zinc-blende CuCl (F-43m): calculated and measured properties

### C44
| source | value | notes |
|---|---|---|
| measured | 15.7 GPa | cubic ZnS structure |
| measured | 14.5 GPa | cubic |
| measured | 13.6 GPa | single crystal, 300 K |
| measured | 15.35 GPa | sphalerite |
| rSCAN | 12.49 GPa | calculated |
| BEEF-vdW | 9.2 GPa | calculated |
| revPBE+D3 | 8.5 GPa | calculated |
| LDA | 14 GPa | calculated |
| optB86b-vdW | 10 GPa | calculated |
| PBE0 | 16.8 GPa | calculated |
| BLYP | 17.8 GPa | calculated |
| PBE | 15.12 GPa | calculated |
| PBEsol | 15.03 GPa | calculated |
| HSE06 | 16.9 GPa | calculated |
| PW91 | 15.44 GPa | calculated |
| r²SCAN+rVV10 | 11.2 GPa | calculated |
| vdW-DF3-opt2 | 11 GPa | calculated |
| PET-OMat-S (machine-learned potential) | 14.6 GPa | calculated |

### Cohesive energy
| source | value | notes |
|---|---|---|
| measured | 143 kcal/mol, or 3.1 eV per atom | - |
| measured | 596 kJ/mol, or 3.09 eV per atom | heats of formation |
| the RPA on formation and cohesion (on r²SCAN's orbitals) | 2.84 eV/atom | calculated |
| r2SCAN | 3.15 eV/atom | calculated |
| r²SCAN+rVV10 | 3.3 eV/atom | calculated |
| AFQMC on cohesion (with the RPA's size correction) | 3.16 eV/atom | calculated |
| the RPA on formation and cohesion (on PBEsol's orbitals) | 2.71 eV/atom | calculated |

### Density
| source | value | notes |
|---|---|---|
| measured | 4.1 g/cm³ | - |
| PBE | 4.116 g/cm³ | calculated |
| PBEsol | 4.428 g/cm³ | calculated |
| r²SCAN+U | 4.28 g/cm³ | calculated |
| r2SCAN | 4.28 g/cm³ | calculated |
| optB86b-vdW | 4.26 g/cm³ | calculated |
| PBE+D3(BJ) | 4.283 g/cm³ | calculated |
| HSE06 | 4.07 g/cm³ | calculated |
| SCAN | 4.31 g/cm³ | calculated |
| r²SCAN+rVV10 | 4.36 g/cm³ | calculated |